DFT results

Crystal & Space group & System & Theory & Remark & Result & measured \\
\hline
MoP & P-6m2 & (11-20) surface, 8.1 Å film & DFT-PBE & - & mean nearest-neighbour distance 2.420 Å; separation of the film's two opposite outermost atomic planes 6.746 Å; closest atom–atom distance 2.388 Å & - \\
Pt$_{2}$Pd$_{4}$GeSi$_{2}$ & Amm2, #38 & Zn$_{Pt}$ defect (4-fold site), 1 of 8 replaced & DFT-PBE & - & cell length a 3.439 Å; unit-cell edge length b 11.60 Å; cell parameter along the c axis 6.744 Å; average distance from the dopant site to its 4 nearest neighbors 2.619 Å; per-atom volume change ΔV/V$_{0}$ -0.575 % & - \\
ordered Hf$_{0.25}$Zr$_{0.75}$N & P$\bar{6}$m2, #187 & - & PET-OMAD-S (machine-learned potential) & - & E$_{form}$ -1.9 eV/atom & - \\
YBiO2Cl2 & - & sheet & RPBE & doubtful: it includes the strain energy of another functional's geometry & E$_{form}$ -2.0 eV/atom & - \\
In & I4/mmm & (001) surface, 6.7 Å film & DFT-PBEsol & doubtful & DOS within ~0.2 eV of E$_{F}$ 0.423 states/eV per atom & - \\
Zn$_{6}$SSe$_{5}$ & Cm, #8 & - & PET-OMAD-S (machine-learned potential) & - & G$_{H}$ 28.95 GPa; E$_{Hill}$ 75.44 GPa; ν$_{VRH}$ 0.303; isotropic aggregate V$_{P}$ 4.439 km s⁻¹; transverse sound velocity v$_{t}$ of the polycrystalline aggregate 2.360 km s⁻¹; elastic Debye temperature θ$_{D}$ 281.0 K & - \\
TaNbCN & R$\bar{3}$m, #166 & - & PET-OMAD-S (machine-learned potential) & without LO-TO splitting & highest Γ-point phonon frequency 707 cm⁻¹ & - \\
Bi$_{2}$CdS$_{4}$ & I$\bar{4}$2d, #122 & - & PET-OMAD-S (machine-learned potential) & - & volume 26 Å3/atom & - \\
NaCl-type TlBr & - & - & DFT-PBE & - & cell length a 6.755 Å; calculated density 6.127 g/cm3; mean nearest-neighbour distance 3.377 Å; closest atom–atom distance 3.377 Å & TlBr (CsCl type, Pm-3m): density = 7.56 g/cm³; TlBr (Fm-3m): a = 6.56 Å (film) \\
TaW$_{2}$MoS$_{8}$ & P$\bar{6}$m2, #187 & - & PBE+D3(BJ) & - & DOS within ~0.4 eV of E$_{F}$ 0.174 states/eV per atom & - \\
ordered PbTe$_{0.5}$S$_{0.5}$ & P4/mmm, #123 & Bi$_{Te}$ defect, 1 of 8 replaced & MACE-MPA-0 (machine-learned potential) & - & ΔE$_{sub}$ 1.3 eV & - \\
trirutile MgTa$_{2}$O$_{6}$ & - & (100)-oriented surface, slab thickness = 9.5 Å & revTPSS & - & ionization energy 8.1 eV & - \\
InGa$_{2}$PAs$_{2}$ & P3m1, #156 & (11$\bar{2}$0)-oriented surface, slab thickness = 6.2 Å & PBE0 & - & ionization energy 5.8 eV & - \\
Mn$_{2}$Fe$_{3}$ & C2/m, #12 & - & SevenNet-0 (machine-learned potential) & - & volume 11 Å3/atom & - \\
Ga$_{3}$PO$_{7}$ & R3m, #160 & neutral V$_{O}$ defect (3-fold site), pure-element reservoirs, 33-atom supercell & SevenNet-l3i5 (machine-learned potential) & - & ΔE$_{f}$ 4.6 eV & - \\
CoAg & P63/mmc & - & PET-OMat-S (machine-learned potential) & - & G$_{H}$ 44.13 GPa; E$_{Hill}$ 118.6 GPa; single-crystal elastic constant C11 208.1 GPa; single-crystal elastic constant C12 121.6 GPa; single-crystal elastic constant C13 72.32 GPa; single-crystal elastic constant C33 198.3 GPa & - \\